{"formula": "rhombohedral Pb2SeTe", "sg": "R3m", "case": "in the Hg2SeTe lattice", "xc": "SevenNet-l3i5 (machine-learned potential)", "lowest zone-centre optic mode frequency (negative when imaginary) [1/cm]": 22.84}
{"formula": "TeO2", "sg": "P42/mnm", "xc": "r2SCAN meta-GGA", "remark": "without LO-TO splitting", "top zone-centre optical mode [1/cm]": 534, "measured": "TeO2 (P41212): highest zone-centre phonon = 786 cm⁻¹ (at 85 K, by Raman scattering, on a single crystal)"}